Simulation summary

In experiments on NbTe2 (C2/m), a = 19.321, b = 3.634, c = 9.308 Å (295 K, powder XRD, on the paper's own axes). r²SCAN gives monoclinic niobium ditelluride a unit-cell parameter a of 15.10 Å, a unit cell dimension b of 3.694 Å and a c of 9.638 Å.
r²SCAN predicts that a Sc dopant on a Nb site (8-fold site) in Nb3Ru4In (R-3m, no. 166) (1 out of 12) has a unit-cell parameter a of 4.471 Å, a c of 22.00 Å, a mean dopant–neighbour distance over the 8 closest atoms of 2.723 Å and a volumetric strain based on volume per atom of -0.066 %.
r²SCAN gives Cu substituting for Fe (site 2 of 2) in FeSi2 (Cmce) (1 in 8) a unit-cell parameter a of 9.975 Å, a unit cell dimension b of 7.732 Å, a c of 7.788 Å, a mean dopant–neighbour distance over the 8 closest atoms of 2.389 Å and a volumetric strain based on volume per atom of 2.392 %.
r²SCAN predicts that Mg6FePd5In2 (C2/m, no. 12) (intermediate pair configuration) has a unit-cell parameter a of 15.50 Å, a unit cell dimension b of 8.939 Å, a c of 8.929 Å and a minimum Fe–Fe separation of 4.476 Å.
r²SCAN predicts that trinickel phosphide (Ni3P) (P1, no. 1) has a unit-cell parameter a of 4.327 Å, a unit cell dimension b of 6.633 Å and a c of 6.633 Å.
r2SCAN+D3(BJ) gives an As dopant on a S site (next to 1 Mo and 2 Re) in NbMo2ReS8 (Pmm2, no. 25) (1 out of 16) a unit-cell parameter a of 3.205 Å, a unit cell dimension b of 12.07 Å, a c of 5.554 Å, a mean dopant–neighbour distance over the 3 closest atoms of 2.557 Å and a volumetric strain based on volume per atom of -0.004 %.
r²SCAN gives a Zn dopant on an In site in Hf5NbIn2 (C2/m, no. 12) (1 out of 8) a unit-cell parameter a of 6.167 Å, a unit cell dimension b of 6.166 Å, a c of 9.515 Å, a mean dopant–neighbour distance over the 12 closest atoms of 3.103 Å and a volumetric strain based on volume per atom of -1.018 %.
r²SCAN predicts that ordered Cd0.375Hg0.125Zn0.5S (Pm, no. 6) has a unit-cell parameter a of 6.916 Å, a unit cell dimension b of 3.967 Å and a c of 13.28 Å.
r²SCAN gives ordered Ba0.5Sr0.5AgP (P-3m1, no. 164) a unit-cell parameter a of 4.455 Å and a c of 8.619 Å.
r²SCAN predicts that Fe6Ga2B (P31m) has a unit-cell parameter a of 6.434 Å and a c of 2.913 Å.
In experiments on TaIr (Pmma), a = 13.661, b = 2.83, c = 4.803 Å (diffraction, on the paper's own axes). r²SCAN gives TaIr (Pmma, no. 51) a unit-cell parameter a of 13.79 Å, a unit cell dimension b of 2.862 Å and a c of 4.823 Å.
r²SCAN gives Co substituting for Cu (6-fold site) in CaCu4P2 (R-3m) (1 in 16) a unit-cell parameter a of 3.961 Å, a c of 22.58 Å, a mean dopant–neighbour distance over the 6 closest atoms of 2.362 Å and a volumetric strain based on volume per atom of -0.711 %.
GGA-PBEsol gives NpIrSn (P-62m, no. 189) a unit-cell parameter a of 7.295 Å, a c of 3.979 Å, a crystallographic density D_x of 14.89 g/cm^3, a mean nearest-neighbour distance of 2.812 Å and a shortest nearest-neighbor distance of 2.722 Å.
Measurements on Ba6Ni5O15 (R32) find a = 9.889, c = 12.867 Å (single crystal, single-crystal X-ray diffraction). r²SCAN predicts that Ba6Ni5O15 (R32, no. 155) has a unit-cell parameter a of 9.929 Å and a c of 12.74 Å.
r²SCAN gives a Sb dopant on a Hg site (site 3 of 3) in ordered Mg0.125Cd0.5Hg0.375S (P3m1, no. 156) (1 out of 9) a unit-cell parameter a of 4.170 Å, a c of 27.16 Å, a mean dopant–neighbour distance over the 4 closest atoms of 2.740 Å and a volumetric strain based on volume per atom of 1.028 %.
r²SCAN gives Ga substituting for Zn in CdZnO2 (I-42d) (1 in 8) a unit-cell parameter a of 4.896 Å, a c of 9.242 Å, a mean dopant–neighbour distance over the 4 closest atoms of 1.868 Å and a volumetric strain based on volume per atom of 0.157 %.
When RhSbSe (P213) is measured, a = 6.176 Å (pyrite type, 298 K, ordered). r²SCAN gives RhSbSe (P2_13, no. 198) a unit-cell parameter a of 6.224 Å.
GGA-PBEsol gives a Ca dopant on a Ti site in Ti2InN (P6_3/mmc, no. 194) (1 out of 16) a unit-cell parameter a of 3.095 Å, a c of 13.90 Å, a mean dopant–neighbour distance over the 3 closest atoms of 2.302 Å and a volumetric strain based on volume per atom of 2.885 %.
HSE predicts that an Au dopant on an In site in rhombohedral indium oxide (1 out of 12) has a unit-cell parameter a of 5.497 Å, a c of 14.58 Å, a mean dopant–neighbour distance over the 6 closest atoms of 2.211 Å and a volumetric strain based on volume per atom of 0.247 %.
r2SCAN+D3(BJ) gives PtTiNb2S8 (P3m1, no. 156) a unit-cell parameter a of 3.425 Å and a c of 22.79 Å.
r²SCAN predicts that Co4Ni5 (I4/mmm, no. 139) has a unit-cell parameter a of 7.412 Å, a c of 3.474 Å, a crystallographic density D_x of 9.210 g/cm^3, a mean nearest-neighbour distance of 2.440 Å and a shortest nearest-neighbor distance of 2.423 Å.
Experiment gives Sb8Te3 (R-3m) a = 4.271, c = 63.896 Å (powder, 90 K, diffraction). r2SCAN+D3(BJ) predicts that Sb8Te3 (R-3m, no. 166) has a unit-cell parameter a of 4.311 Å and a c of 64.53 Å.
r²SCAN gives a Sr dopant on a Ti site (15-fold site) in Ti5Ge3 (P6_3/mcm, no. 193) (1 out of 20) a unit-cell parameter a of 7.598 Å, a c of 5.277 Å, a mean dopant–neighbour distance over the 15 closest atoms of 3.177 Å and a volumetric strain based on volume per atom of 3.526 %.
r²SCAN gives ordered Ga0.5Al0.5P0.5As0.5 (Pmm2, no. 25) a unit-cell parameter a of 3.936 Å, a unit cell dimension b of 3.936 Å and a c of 5.564 Å.